{"formula": "TeSe", "sg": "P1", "xc": "AM05", "θ_D from elastic constants [K]": 184.4}
{"formula": "NbTa2W8", "sg": "C2/m, No. 12", "xc": "PBEsol", "θ_D from elastic constants [K]": 351.4}
{"formula": "NbPd2Al", "sg": "P4/mmm, No. 123", "xc": "r²SCAN", "θ_D from elastic constants [K]": 393.1}
{"formula": "La4SnSbTe2", "sg": "P2/m, No. 10", "case": "cell parameters taken from La4SnAsTe2", "xc": "PBEsol", "θ_D from elastic constants [K]": 226.4}
{"formula": "HfZr2Ru4Ge2Si2", "sg": "Immm, No. 71", "case": "cell parameters taken from HfZr2Ni4Ge2Si2", "xc": "r²SCAN", "θ_D from elastic constants [K]": 377.1}
{"formula": "ScAuSn", "sg": "P63/mmc, No. 194", "xc": "PET-MAD-S 1.6 (machine-learned potential)", "θ_D from elastic constants [K]": 177.8}
{"formula": "ZrB", "sg": "Pnma", "xc": "HSE06", "θ_D from elastic constants [K]": 698.9}
{"formula": "HfAu4Zn", "sg": "C2/m, No. 12", "xc": "PBEsol", "θ_D from elastic constants [K]": 211.4}
{"formula": "Ir2CuAl", "sg": "P4/mmm, No. 123", "xc": "PBEsol", "θ_D from elastic constants [K]": 377.5}
{"formula": "C4H14F2CoN2O6", "sg": "P21/c", "xc": "r²SCAN", "θ_D from elastic constants [K]": 392.1}
{"formula": "CdGa2S2Se2", "sg": "P1, No. 1", "xc": "PBEsol", "θ_D from elastic constants [K]": 244.7}
{"formula": "PbAuF5", "sg": "P-1", "xc": "HSE06", "θ_D from elastic constants [K]": 136.0}
{"formula": "Cu2SiSe3", "sg": "Cc", "xc": "r²SCAN", "θ_D from elastic constants [K]": 298.7}
{"formula": "TaAg3", "sg": "P-6m2, No. 187", "xc": "HSE06", "θ_D from elastic constants [K]": 236.9}
{"formula": "Pt2CuAl4", "sg": "C2/m, No. 12", "xc": "r²SCAN", "θ_D from elastic constants [K]": 326.3}
{"formula": "Au3Cu", "sg": "Pmmn, No. 59", "xc": "EAM (force field)", "θ_D from elastic constants [K]": 133.1}
{"formula": "TaPd3", "sg": "Pmmn, No. 59", "xc": "r²SCAN", "θ_D from elastic constants [K]": 319.3}
{"formula": "kesterite Cu2ZnGeS4", "sg": "I-4", "xc": "PBEsol", "θ_D from elastic constants [K]": 363.2, "experimental value": "Cu2ZnGeS4 (I-42m): Debye temperature 340 K (polycrystal, from elastic constants, from ultrasonic pulse-echo speeds of sound)"}
{"formula": "hafnium monosilicide", "sg": "Fm-3m, No. 225", "xc": "MACE-MPA-0 (machine-learned potential)", "θ_D from elastic constants [K]": 293.1}
{"formula": "Mg3AsCl3", "sg": "Pm, No. 6", "xc": "r²SCAN", "θ_D from elastic constants [K]": 213.3}
{"formula": "HfIrSn", "sg": "Pnma", "xc": "PET-OMat-S (machine-learned potential)", "θ_D from elastic constants [K]": 204.1}
{"formula": "Rb2GeBr2I2", "sg": "I4/mmm, No. 139", "xc": "PBEsol", "θ_D from elastic constants [K]": 129.4}
{"formula": "TiCoGa2", "sg": "Cmcm, No. 63", "xc": "r²SCAN", "θ_D from elastic constants [K]": 414.1}
{"formula": "copper germanium selenide", "sg": "Cm, No. 8", "xc": "PBEsol", "θ_D from elastic constants [K]": 210.9, "experimental value": "Cu2GeSe3 (Imm2): Debye temperature 168 K"}